According to r²SCAN+rVV10, a sheet of trigonal RhPCl₂ (P3m1, No. 156) (1L) (remark: doubtful) has a conduction band minimum below the vacuum level of 5.1 eV.
At the DFT (PBEsol) level, Ba3SrCa2Mg2 (Immm) shows an average volume per atom of 43 Å³ per atom.
According to DFT (r2SCAN), a tetragonal Ca-Ir-Zn compound CaIr₂Zn₄(101) slab (I4/mmm, No. 139) (8.2 Å slab) has an electronic DOS in a window of about ±0.2 eV centered on the Fermi energy of 0.555 states/eV per atom.
According to MS-PBEl, Co_Rh in tetragonal Cr-Rh compound CrRh (P4/mmm, No. 123) (1-in-16 replacement) has a ΔE_sub of 0.4 eV.
At the hybrid DFT (HSE06) level, a rhombohedral lead cadmium tin selenide Pb₂Cd₂SnSe₅(100) slab (R3̄m, No. 166) (10.7 Å slab) shows an ionization energy of 4.6 eV.
According to DFT (r2SCAN), Te_Sn⁰ in tetragonal thallium manganese tin telluride Tl₂MnSnTe₄ (I4̄2m, No. 121) (32-atom supercell, elemental reference states) (remark: not the ground state) has a formation enthalpy of 1.7 eV.
At the rev-vdW-DF2 level, Bi_Te (site 1 of 5) in triclinic CdHg₇S₃Te₅ (P1, No. 1) (1-in-10 replacement) shows a calculated energy of the lowest unoccupied state relative to the highest occupied state of 0.000 eV.
At the DFT (r2SCAN) level, the (101) surface of Ag2In2Sn (P4/mbm) (9.1 Å film) shows a vacuum work function of 4.1 eV.
At the rVV10 level, triclinic Co₄Se₄Br₃Cl (P1, No. 1) (remark: doubtful: it relaxed to a cell whose proportions differ from the given one's by over 8%) shows a ΔE_f of -0.5 eV/atom.
At the HISS level, a rhombohedral Mn-Fe-Ni compound MnFe₂Ni₂(0001) slab (R3̄m, No. 166) (4.0 Å slab) (remark: doubtful: it includes the strain energy of another functional's geometry) shows a surface energy of 1.4 J m-2.
At the hybrid DFT (HSE06) level, rhombohedral scandium rhenium oxide Sc₆ReO₁₂ (R3̄, No. 148) shows a unit-cell parameter a of 9.241 Å and a unit-cell edge length c of 8.687 Å. Measurements on it find a = 9.248, c = 8.72 Å (single crystal, single-crystal X-ray diffraction).
According to WC, a tetragonal ordered MgZr₀.₅Ti₀.₅(110) slab (P4mm, No. 99) (4.2 Å slab) (remark: doubtful: it includes the strain energy of another functional's geometry) has a surface energy of 1.3 J m-2.
According to r²SCAN+rVV10, Cu_Fe in monoclinic iron zirconium bromide FeZrBr₆ (C2/m, No. 12) (1-in-4 replacement) (remark: doubtful: it includes the strain energy of another functional's geometry) has a ΔE_sub of 1.4 eV.
At the DFT (PBEsol) level, monoclinic Au-Zn-Al compound Au₅Zn₂Al₂ (C2/m, No. 12) shows an average volume per atom of 16 Å³ per atom.
At the DFT (r2SCAN) level, Pd_Al⁰ (13-fold site) in monoclinic Pd-Al compound Pd₅Al₆ (C2/m, No. 12) (33 atoms/cell) shows an electronic DOS in a window of about ±0.4 eV centered on the Fermi energy of 0.332 states/eV per atom.
According to PBE0, V_Ga⁰ (site 4 of 4) in rhombohedral Ga₃As₂Sb (R3, No. 146) (24 atoms/cell) (remark: doubtful: the moment doesn't fit the electron count, so bands are partly filled on this k-mesh) has a net spin magnetisation per cell of 0.750 μ_B and a largest on-site spin moment of 0.137 μ_B.
According to DFT (PBEsol), Br substituting for O (2-fold site) in wolframite-type InVO4 (P2/c) (1 in 16) has a ΔE_sub of 2.8 eV.
According to DFT (r2SCAN), tetragonal yttrium palladium silicide Y₂Pd₅Si₂ (P4/mmm, No. 123) has an electronic DOS in a window of about ±0.4 eV centered on the Fermi energy of 0.330 states/eV per atom.
According to hybrid DFT (HSE06), Br_Ge in B20 RuGe (P2₁3, No. 198) (1-in-16 replacement) has a calculated largest gap near E_F of 0.284 eV and a calculated energy of the lowest unoccupied state relative to the highest occupied state of 0.000 eV. Experimentally, undoped RuGe (B20 cubic, P213) has a band gap of 0.15 eV (ceramic, electrical resistivity).
At the DFT (PBEsol) level, an orthorhombic Sc-Ni-Zn compound Sc₆NiZn₅(010) slab (Cmmm, No. 65) (13.9 Å slab) shows a surface energy of 1.4 J m-2.
At the HSEsol level, a (110) film of Mn-Fe-Pd-Ni compound MnFe₂PdNi₂ (film thickness ~7 Å, plane indexed on the ordered lattice, Pt replacing the outermost Mn atoms) shows a magnetization M of 1.8 μB per atom.
According to r²SCAN+SOC, Ga_Al in orthorhombic In₂AlBP₄ (Amm2, No. 38) (1-in-4 replacement) has a ΔE_sub of 0.5 eV.
According to HSE12s, an orthorhombic platinum palladium boride Pt₂PdB(100) slab (Cmcm, No. 63) (8.4 Å slab) has a calculated electronic band gap of 0.0 eV.
At the MACE-MPA-0 (machine-learned potential) level, monoclinic Ni-Co-Au-In compound Ni₄CoAu₂In₃ (Pm, No. 6) shows a K_0 of 93 GPa.